First-principles data

Compound	Case	Method	Cell volume per atom [Å3/atom]	measured
scheelite-type KRuO4	(110) in-plane biaxial strain of +1.5%	GGA-PBEsol	17	unstrained KRuO4 (I41/a): volume 17.03 Å³/atom (diffraction)